Computed values

## Mg₂TeSe (P4/mmm)
PBEsol0 results
calculated Eg: 2.03 eV

## Lu₂ZrO₅ (C2/c)
DD-RSH-CAM results
calculated Eg: 7.49 eV

## SnO₂ (P3̄m1)
HSE06+D3(BJ) results
calculated Eg: 3.79 eV
observed: SnO2 (rutile, P42/mnm): band gap = 3.8 eV (powder, UV-vis-NIR diffuse reflectance)

## Cu4Zn2SiGeS8 (Pm)
HISS results
calculated Eg: 2.80 eV